Computed values

With r2SCAN meta-GGA, we obtain for hexagonal rhenium diboride (P = 16 GPa) an average volume per atom of 8.7 Å³/atom. In experiments on ReB2 (P63/mmc) at ambient pressure, the volume is 9.08 Å³/atom (diffraction).
With PET-OMAD-S (machine-learned potential), we obtain for HfMoC (hafnium molybdenum carbide) in R3m, #160 an average volume per atom of 13.9 Å³/atom.
Calculations on InAl3As4 in P-43m with PET-OMAD-S (machine-learned potential) yield an average volume per atom of 24.1 Å³/atom.
With DFT (PBE), we obtain for CdPbF4 (cadmium lead fluoride) in P4/mmm, #123 an average volume per atom of 15.7 Å³/atom.
Calculations on BeRh intermetallic in Pm-3m, #221 with DFT-LDA yield an average volume per atom of 10.2 Å³/atom.
With PET-OMAD-S (machine-learned potential), we obtain for ε-titanium(II) hydride an average volume per atom of 7.0 Å³/atom. Experimentally, it has a volume of 7.25 Å³/atom (diffraction).
With PET-OMat-S (machine-learned potential), we obtain for ScAuGe in P63mc an average volume per atom of 19.0 Å³/atom. As measured, ScAuGe (P63mc) has a volume of 18.34 Å³/atom (diffraction).
With r2SCAN meta-GGA, we obtain for zinc-blende carborundum (uniaxial [111] strain of +4.5%) an average volume per atom of 10.8 Å³/atom. As measured, unstrained SiC (F-43m) has a volume of 10.35 Å³/atom (diffraction).
With LAK, we obtain for aluminium antimonide (AlSb) an average volume per atom of 30.8 Å³/atom. In experiments on it, the volume is 28.86 Å³/atom (diffraction).
With PET-OMAD-S (machine-learned potential), we obtain for defect chalcopyrite cadmium gallium sulfide an average volume per atom of 22.2 Å³/atom. Experimentally, it has a volume of 22.37 Å³/atom (diffraction).
With DFT (PBEsol), we obtain for MgZnO2 in R-3m an average volume per atom of 9.5 Å³/atom.
Calculations on gallium monoarsenide (GaAs) (P = 1.5 GPa) with PET-OMat-S (machine-learned potential) yield an average volume per atom of 23.3 Å³/atom. In experiments on GaAs (F-43m) at ambient pressure, the volume is 22.59 Å³/atom (diffraction).
Calculations on KBa3 intermetallic in Fm-3m, #225 with optB88-vdW yield an average volume per atom of 64.3 Å³/atom.
With PET-OMat-S (machine-learned potential), we obtain for gallium monophosphide (GaP) (P = 2 GPa) an average volume per atom of 20.4 Å³/atom. In the lab, GaP (F-43m) at ambient pressure shows a volume of 20.24 Å³/atom (diffraction).
Calculations on B2 LuMg in Pm-3m, #221 with DFT-LDA yield an average volume per atom of 23.6 Å³/atom. Experimentally, it has a volume of 25.33 Å³/atom (diffraction).
With DFT (PBEsol), we obtain for C49 HfSi2 in Cmcm an average volume per atom of 15.9 Å³/atom. Measurements on it find a volume of 16.23 Å³/atom (diffraction).
With PBE+D3(BJ), we obtain for Na2HgO2 (sodium mercury oxide) in I4/mmm, #139 (-4.5% biaxial strain parallel to (001)) an average volume per atom of 14.2 Å³/atom. Measurements on unstrained Na2HgO2 (I4/mmm) find a volume of 15.58 Å³/atom (diffraction).
With DFT (PBEsol), we obtain for NaBiS2 in R-3m an average volume per atom of 23.4 Å³/atom.
With r2SCAN meta-GGA, we obtain for Au2PdSn in P-6m2 an average volume per atom of 20.8 Å³/atom.
Calculations on delafossite YCuO2 in R-3m with PET-OMAD-S+D3(BJ) (machine-learned potential) yield an average volume per atom of 14.8 Å³/atom.
With DFT (PBE), we obtain for SrRh2P2 (strontium rhodium phosphide) in I4/mmm, #139 an average volume per atom of 18.8 Å³/atom.
With PET-OMAD-S (machine-learned potential), we obtain for BaAlGa intermetallic in P-6m2, #187 an average volume per atom of 28.9 Å³/atom.
With PET-OMat-S (machine-learned potential), we obtain for GaInN2 (gallium indium nitride) in I-42d, #122 an average volume per atom of 13.8 Å³/atom.
Calculations on 2H-metallic silver (initial structure: hcp) with DFT (PBEsol) yield an average volume per atom of 16.7 Å³/atom. In experiments on it, the volume is 17.81 Å³/atom (diffraction).